Computed values

At the r²SCAN level, Y3GaO in Pnma shows a bulk elastic modulus of 80 GPa.
At the r²SCAN level, the (102) face of Pt3Ge2 in Pnma, No. 62 (remark: on (102), with the saddle 0.32 eV below the gas) shows an energy barrier for dissociating gaseous H2S on the surface (r²SCAN) of 0.00 eV.
According to r²SCAN, DyHf4Ru5 in R-3m, No. 166 has a bulk elastic modulus of 187 GPa.
At the r²SCAN level, the (103) surface of LaOsGe3 in I4mm shows a surface energy of 1.26 J m⁻².
According to r²SCAN, the (211) face of Cs16BrF15 in Fm-3m, No. 225 (remark: perhaps lowered by a distortion) has a surface energy of 0.16 J m⁻².
According to HSE06, PrZnAsO in P4/nmm, No. 129 (remark: 4f levels left out) has a calculated min. direct gap of 1.51 eV and a calculated band-gap energy (incl. SOC) of 1.40 eV. Experimentally, PrZnAsO (P4/nmm) has a band gap of 1.9 eV (optical).
According to the study of adsorption in HSE06 (starting from r2SCAN's structures), the (001) face of Ca4Au3Ga in Pmm2, No. 25 has a CO adsorption energy (HSE06) of -0.67 eV.
According to the study of adsorption in HSE06+D4 (starting from r2SCAN's structures), the (210) face of NiIrSi in Pnma, No. 62 has a HSE06-D4 adsorption energy of CO of -2.428 eV.
At the r²SCAN level, Ac5C2Br9 in P-1, No. 2 shows a bulk elastic modulus of 29 GPa.
At the r²SCAN level, 3R-copper(I) ferrite (face: (0 0 1)) shows an E_surf of the energetically most favourable (001) termination of 1.27 J m⁻² and a WF of the (001) termination with the lowest surface energy of 6.53 eV.
At the r²SCAN level, orthorhombic bismuth orthoniobate shows a G-modulus of 35 GPa and a modulus of elasticity in tension of 92 GPa.
At the r2SCAN+U level, TiV2O6 in Cm, No. 8 shows a density ρ of 4.15 g/cm3 and an energy above the convex hull of competing phases of 91 meV/atom.
At the r2SCAN+rVV10 level, BaMg2P2 in P-3m1, No. 164 shows a formation energy per atom of -1.13 eV per atom.
At the HSE06 level, InAsTe in Pnma, No. 62 shows a calculated min. direct gap of 0.77 eV.
According to r²SCAN, Ti8GaC4 in I4/m, No. 87 has a G-modulus of 72 GPa and a modulus of elasticity in tension of 186 GPa.
At the r²SCAN level, the (110) face of Ba2CaWO6 (barium calcium tungsten oxide) in I4/m, No. 87 shows a surface energy of 1.05 J m⁻².
At the r2SCAN+U level, Ti2Si2O7 in C2/m, No. 12 shows a maximum magnetic moment on an individual atom of 0.73 μB, a spontaneous magnetization of 0.00 T and an energy advantage of parallel spin alignment over the best alternative arrangement of -10 meV per magnetic atom.
At the r²SCAN level, the point defect V_{Ir}× in MnIrSi in Pnma, No. 62 shows a total magnetic moment difference (cell with one vacancy minus perfect cell) of 1.07 μB.
At the r2SCAN0 level, orthorhombic perovskite strontium zirconium trioxide in Pnma, No. 62 shows a calculated min. direct gap of 6.54 eV, a density ρ of 5.50 g/cm3 and an energy above the convex hull of competing phases of -40 meV/atom. Experiment gives it a density of 5.48 g/cm³.
At the r2SCAN+rVV10 level, Zr2Si (dizirconium silicide) in I4/mcm, No. 140 shows a formation energy per atom of -0.84 eV per atom. In the lab, Zr2Si (I4/mcm) shows a formation enthalpy of -210 kJ/mol (298 K).
At the r²SCAN level, Sb3AsS6 in Pmc2_1, No. 26 shows a density ρ of 4.14 g/cm3, an energy above the convex hull of competing phases of 24 meV/atom and an energy of cohesion of 3.07 eV per atom.
According to r²SCAN, scheelite-type yttrium chromate(V) has a formation energy per atom of -2.83 eV per atom.
At the r²SCAN level, the (321) surface of Nb6RhPd in Pm-3 shows a surface energy of 2.59 J m⁻².
At the r²SCAN level, the (010) face of Fe3C-type Pt3Si shows a surface energy of 1.66 J m⁻².
According to HSE06, Na2Sn2Se3 in P21/c has a calculated band gap E_g of 1.53 eV.
At the HSE06 level, Cu2Hg3S4 in C2/c, No. 15 shows a calculated band gap E_g of 0.78 eV.
According to r²SCAN, the (132) face of Mg2CdS3 in Fdd2, No. 43 has a surface energy of 0.61 J m⁻².
At the r²SCAN level, LiB6 (lithium hexaboride) in Pm-3m, No. 221 shows a G-modulus of 72.1 GPa and a modulus of elasticity in tension of 185 GPa.
According to r²SCAN, Ca6Pt2N in P2_1/c, No. 14 has a G-modulus of 21 GPa and a modulus of elasticity in tension of 53 GPa.
According to r²SCAN, Mn3InC in Pm-3m, No. 221 has a formation energy per atom of -0.11 eV per atom.
At the r²SCAN level, Pd5Se8 in P-1, No. 2 shows a formation energy per atom of -0.28 eV per atom.
According to r²SCAN, Sc2Mg4C in R-3m, No. 166 has a density ρ of 2.24 g/cm3, an energy above the convex hull of competing phases of 13 meV/atom, an energy of cohesion of 3.46 eV per atom and a density of states at the Fermi level of 0.50 per eV per atom.